Formula  Space group  System  measured  Theory  Remark  Result
ilmenite-type ZnSiO₃  -  -2.25% uniaxial strain along [1-100], other dimensions held  -  r²SCANh  -  computed band gap 5.90 eV
cubic InN  -  +0.8% biaxial strain in the (001) plane  -  PBEsol  -  lowest Γ-point phonon frequency excluding acoustic modes (imaginary reported as negative) 441.9 cm^-1
BaSr₂CaSe₄  P2/m  -  -  PBEsol  doubtful  me* 0.38 m0
GaAlBiSb  Cc  +3% shear strain between [001] and [010]  -  r2SCAN  without LO-TO splitting  highest-frequency Γ mode without LO–TO splitting 310 cm^-1
AuInTeSe  P1  -  -  r²SCAN-L  -  ΔH_mix relative to AuInTe₂ (P1) and AuInSe₂ (P1) 9.978 meV per atom
ScBi₃Se₆  R3m  -  -  r²SCAN+D3(BJ)  -  ΔEf -0.80 eV per atom
BaSn₂S₃  I4/mmm  -  -  MN15-L  -  me* 0.16 m0
BaHfPb2O6  P4mm  -  -  HSE06  -  ΔEf -2.09 eV per atom
SrSF₆  C2  on the lattice of BaSF6  -  PBEsol  without LO-TO splitting  highest-frequency Γ mode without LO–TO splitting 776 cm^-1
wurtzite ZnS  P6₃mc  +0.75% uniaxial strain along [1-100]  unstrained ZnS (cubic, F-43m): thermal conductivity 0.27 W/(cm K) (300 K); unstrained ZnS (phase not stated): thermal conductivity 27 W/(m K) (grade ZnS(m)); unstrained ZnS (wurtzite, P63mc): thermal conductivity 27 W/(m K) (in the basal plane)  PET-OMat-S (machine-learned potential)  -  average κL at room temperature 31.25 W m⁻¹ K⁻¹; κL perpendicular to c at room temperature 31.36 W m⁻¹ K⁻¹; κL,c(300 K) 31.05 W m⁻¹ K⁻¹; average κL at room temperature (isotopically pure) 34.12 W m⁻¹ K⁻¹
HfCoNiSi3  R3m  at 8 GPa  -  HSE06  -  volume 13.8 Å3/atom
VTiTaO₆  P4₂nm  -  -  r²SCAN+rVV10  doubtful: it includes the strain energy of another functional's geometry  ΔEf -3.12 eV per atom
CsZnInBr₅Cl  P1  -  -  PBEsol  -  volume 35.3 Å3/atom
CaMg2Pt3  P4/mmm  -  -  r2SCAN  without LO-TO splitting  highest-frequency Γ mode without LO–TO splitting 321 cm^-1
Ta₃Ga₂B₂  Immm  -  -  HSE06  -  computed band gap 0.00 eV
Ag₃PS₄  P4̄3m  -  Ag3PS4 (Pmn21): volume 21.32 Å³/atom (diffraction)  r2SCAN  -  volume 21.8 Å3/atom
FeSbAs  Pmn2₁  -  -  r2SCAN  -  computed band gap 0.22 eV
TiO₂-II  -  +2.4% uniaxial strain along [010], other dimensions held  -  r2SCAN  -  strain energy Es 5.537 meV per atom; uniaxial stress σ (positive in tension) 6.970 GPa
SrPdCd  P6̄m2  -  -  vdW-DF3-opt1  doubtful: it includes the strain energy of another functional's geometry  ΔEf -0.52 eV per atom
Co7Al2  P-3m1  -  -  OFR2  -  magnetization M 1.11 Bohr magnetons per atom
MoNi4  I4/m  +3% biaxial strain in the (001) plane  -  HSE06  without LO-TO splitting  highest-frequency Γ mode without LO–TO splitting 255 cm^-1
ZrRh₂Ni  P4/mmm  -  -  HSE06  -  θD from elastic constants 439.1 K
CoPtSi₄  P4/mmm  -  -  SOGGA  doubtful: the cell and its end members may not have kept one structure  ΔH_mix relative to CoSi₂ (Fm3̄m) and PtSi₂ (Fm3̄m) -14.24 meV per atom
MgHg₂Zn₅Se₈  P3m1  -  -  r2SCAN  without LO-TO splitting  highest-frequency Γ mode without LO–TO splitting 325 cm^-1
Cs₅AuSOSe  P4mm  -  -  HLE16  -  mean clamped-ion dielectric constant 2.781; directionally averaged long-wavelength refractive index 1.668; birefringence Δn (ne − no) 0.099
InPS₃  Cmc2₁  -  -  TASK  -  me* 0.37 m0
SmIr2Sn2  I4/mmm  -  -  PBEsol  -  lowest Γ-point phonon frequency excluding acoustic modes (imaginary reported as negative) 66.13 cm^-1
Nb₂Pd  Fmmm  +1% biaxial strain in the (100) plane  -  r²SCAN+rVV10  -  electronic DOS in a window of about ±0.2 eV centered on the Fermi energy 0.696 states/eV per atom; average electron speed at the Fermi level 5.271 10⁵ m/s; strain energy Es 1.838 meV per atom; mean in-plane normal stress in the tension-positive convention 1.776 GPa
CuBC₄N₄  P4̄3m  -2.4% biaxial strain in the (001) plane, other dimensions held  -  HSE06  -  computed smallest valence-to-conduction band gap at the same k-point 5.059 eV
MgPt₂In  I4/mmm  -  -  optB88-vdW  -  θD from elastic constants 255.1 K
Rb₂ZrCl₂Br₄  C2/m  on the lattice of Rb2TiCl2Br4  -  LAK  -  computed band gap 3.33 eV
MgZnSeS  P1  -1.2% biaxial strain in the (001) plane  -  r2SCAN  -  volume 21.9 Å3/atom